Simulation summary

Task: estimate the DFT-PBE result for GaAlO3 (space group #148) ([0001] axis strained uniaxially by -1.2%).
Answer: mean transverse normal strain 0.247 %

Task: estimate the DFT-PBEsol result for Ba2CaTi3O9 (space group #38) (+1.5% equibiaxial strain in (001)).
Answer: m_e* 0.84 m0

Task: estimate the DFT-PBE result for Dy9Fe2P4 (space group P4/mbm).
Answer: atomic volume 22.0 Å³/atom

Q: What does DFT-PBE give for hexagonal cadmium telluride (space group #186)?
A: The calculated energy band gap is 0.89 eV.
In experiments on CdTe (P63mc), the band gap is 1.47 eV (film, UV-Vis absorption).